First-principles data

formula, symmetry, case, observed, method, remark, result
KNaLi6Pb2O8, "P1, #1", "Mg_Li defect (site 5 of 6), 1/12 substitution", -, DFT (r2SCAN), -, a 5.903 Å; lattice constant b 6.028 Å; c 6.800 Å; average distance from the dopant site to its 4 nearest neighbors 1.948 Å; atomic volume change ΔΩ/Ω0 2.335 %
Y3TlZnP4, "P-43m, #215", "Mg_Tl defect, 1/4 substitution", -, DFT (PBE), -, a 6.435 Å; average distance from the dopant site to its 4 nearest neighbors 2.793 Å; atomic volume change ΔΩ/Ω0 -2.439 %
Sb6S2Se3Te4, "P1, #1", "As_Te defect (site 4 of 4), 1/8 substitution", -, PBE+D3(BJ), -, a 4.055 Å; lattice constant b 9.785 Å; c 10.84 Å; average distance from the dopant site to its 6 nearest neighbors 2.901 Å; atomic volume change ΔΩ/Ω0 -2.519 %
Li3NbS4, "P-43m, #215", "Ag_Li defect, 1/12 substitution", -, DFT (r2SCAN), -, a 6.059 Å; average distance from the dopant site to its 4 nearest neighbors 2.581 Å
Co2B, "I4/mcm, #140", "Pd_Co defect, 6.25% Pd substitution", -, DFT (PBEsol), -, a 4.942 Å; c 4.232 Å; average distance from the dopant site to its 15 nearest neighbors 2.505 Å; atomic volume change ΔΩ/Ω0 2.617 %
wurtzite ZnS, "P6_3mc, #186", -1% biaxial strain in the (0001) plane, "unstrained ZnS (hexagonal, P63mc): a = 3.82, c = 6.26 Å", DFT (PBE), -, a 3.808 Å; c 6.335 Å
beta-MoSi2, -, -, "a = 4.605, c = 6.56 Å (CrSi2 type, low-temperature phase)", DFT (PBEsol), -, a 4.580 Å; c 6.574 Å
CdHgTe2, "P3m1, #156", -, -, DFT (r2SCAN), -, a 4.640 Å; c 7.606 Å; ρ_calc 6.653 g cm⁻³; mean distance to the closest neighbouring atom 2.843 Å; minimum interatomic distance 2.839 Å
In2AlGaP4, "Cm, #8", -, -, DFT (r2SCAN), -, a 13.30 Å; lattice constant b 4.010 Å; c 6.975 Å; ρ_calc 4.079 g cm⁻³; mean distance to the closest neighbouring atom 2.412 Å; lattice angle β of the conventional cell 99.89 degrees
Cu4CdZnSn2S8, P-42m, "Bi substituting for Sn (site 2 of 2), 1 in 4", -, DFT (PBEsol), -, a 5.486 Å; c 10.86 Å; average distance from the dopant site to its 4 nearest neighbors 2.621 Å; atomic volume change ΔΩ/Ω0 1.369 %
AlBN2, "Pm, #6", "O_N defect (4-fold site), 1/16 substitution", -, DFT (r2SCAN), -, a 3.121 Å; lattice constant b 2.844 Å; c 4.562 Å; average distance from the dopant site to its 2 nearest neighbors 1.676 Å; atomic volume change ΔΩ/Ω0 1.956 %
Nb3AsP2, "Imm2, #44", -, -, DFT (PBE), -, a 3.401 Å; lattice constant b 10.13 Å; c 11.54 Å; ρ_calc 6.941 g cm⁻³; mean distance to the closest neighbouring atom 2.549 Å; minimum interatomic distance 2.519 Å
In8PAs7, "R3, #146", -, -, DFT (PBE), -, a 10.61 Å; c 13.03 Å
Mg2GaAl3O8, "P1, #1", "Si_Al defect (site 3 of 3), 1/6 substitution", -, DFT (r2SCAN), -, a 3.099 Å; lattice constant b 5.366 Å; c 8.699 Å; average distance from the dopant site to its 6 nearest neighbors 1.901 Å; atomic volume change ΔΩ/Ω0 1.298 %
ZrGeSi, "F222, #22", -, -, DFT (r2SCAN), -, a 5.176 Å; lattice constant b 8.849 Å; c 9.077 Å; ρ_calc 6.133 g cm⁻³; mean distance to the closest neighbouring atom 2.694 Å; average bond length from Zr to its 10 closest atoms 2.879 Å
GeSi3O8, "Cmmm, #65", -, -, DFT (PBE), -, a 6.046 Å; lattice constant b 6.098 Å; c 5.500 Å; ρ_calc 4.666 g cm⁻³; mean distance to the closest neighbouring atom 1.791 Å; minimum interatomic distance 1.773 Å
YAlO3, "R3, #146", "P_O defect (next to 2 Al), 16.7% P substitution", -, DFT (PBE), -, a 5.339 Å; c 16.60 Å; average distance from the dopant site to its 2 nearest neighbors 2.640 Å; atomic volume change ΔΩ/Ω0 9.523 %
MgZnO2, "R-3m, #166", "P_O defect (next to 3 Mg and 3 Zn), 1/16 substitution", -, DFT (PBE), -, a 3.081 Å; c 30.56 Å; average distance from the dopant site to its 6 nearest neighbors 2.349 Å; atomic volume change ΔΩ/Ω0 5.789 %
InGa3S4, P3m1, -, -, r²SCAN+D3(BJ), -, a 3.644 Å; c 15.68 Å
Sn2ZnO3, "P2_1/m, #11", "Au_Zn defect, 1/4 substitution", -, PBE+D3(BJ), -, a 6.162 Å; lattice constant b 3.898 Å; c 8.371 Å; average distance from the dopant site to its 4 nearest neighbors 2.566 Å; atomic volume change ΔΩ/Ω0 -3.991 %
NiAs-type ScTe, "P6_3/mmc, #194", "Ti_Sc defect, +1% biaxial strain in the (0001) plane, 1/18 doping", -, DFT (PBEsol), -, a 4.083 Å; c 6.835 Å; average distance from the dopant site to its 6 nearest neighbors 2.860 Å; atomic volume change ΔΩ/Ω0 -0.424 %
GaAlSb2, "Cm, #8", -, -, DFT (PBE), -, a 6.290 Å; lattice constant b 5.584 Å; c 6.271 Å; ρ_calc 5.909 g cm⁻³; mean distance to the closest neighbouring atom 2.835 Å; lattice angle β of the conventional cell 119.7 degrees
orthorhombic GeSe, -, -, "a = 10.833, b = 3.836, c = 4.395 Å (orthorhombic alpha-GeSe, single crystal, 250.7 K, Pnma setting, single-crystal XRD, on the paper's own axes), density 5.52 g/cm³ (orthorhombic)", rev-vdW-DF2, -, a 11.08 Å; lattice constant b 3.897 Å; c 4.373 Å; ρ_calc 5.333 g cm⁻³; mean distance to the closest neighbouring atom 2.584 Å; average interlayer distance d 5.539 Å
CaCdZnSb2, "P3m1, #156", -, -, DFT (PBEsol), -, a 4.534 Å; c 7.443 Å; ρ_calc 5.782 g cm⁻³; mean distance to the closest neighbouring atom 2.857 Å; minimum interatomic distance 2.765 Å
LaMg2Al3, "P6/mmm, #191", "Cu_Mg defect, 1/12 substitution", -, DFT (PBEsol), -, a 5.676 Å; c 4.542 Å; average distance from the dopant site to its 6 nearest neighbors 2.684 Å; atomic volume change ΔΩ/Ω0 -1.737 %
Fe7Ru, "P-6m2, #187", -, -, DFT (r2SCAN), doubtful, a 4.958 Å; c 3.900 Å
Co2NiSi6, P-3m1, "Zn substituting for Si (next to 4 Co), 1 in 24", -, DFT (PBE), -, a 3.812 Å; c 9.328 Å; average distance from the dopant site to its 4 nearest neighbors 2.430 Å; atomic volume change ΔΩ/Ω0 0.816 %
AsP, "C2, #5", -, -, PBE+D3(BJ), -, a 10.53 Å; lattice constant b 10.68 Å; c 4.172 Å; ρ_calc 4.495 g cm⁻³; mean distance to the closest neighbouring atom 2.313 Å; lattice angle β of the conventional cell 90.41 degrees
BaSr2Ti3O9, "P-3m1, #164", "F_O defect (site 2 of 2), 1/18 substitution", -, DFT (r2SCAN), -, a 5.609 Å; c 6.854 Å; average distance from the dopant site to its 2 nearest neighbors 2.181 Å; atomic volume change ΔΩ/Ω0 1.063 %
alpha-PbO2-type GeO2, -, "Al_Ge defect, 1/8 substitution", -, DFT (PBEsol), -, a 4.293 Å; lattice constant b 5.359 Å; c 4.792 Å; average distance from the dopant site to its 6 nearest neighbors 1.901 Å; atomic volume change ΔΩ/Ω0 -0.167 %
D03 Fe3Ga, -, -, a = 5.812 Å, DFT (PBEsol), -, a 5.666 Å; ρ_calc 8.663 g cm⁻³; mean distance to the closest neighbouring atom 2.454 Å; minimum interatomic distance 2.454 Å
Zr2SeTe3, P3m1, under -0.5% of biaxial strain in the (0001) plane, -, rev-vdW-DF2, -, a 3.834 Å; c 13.62 Å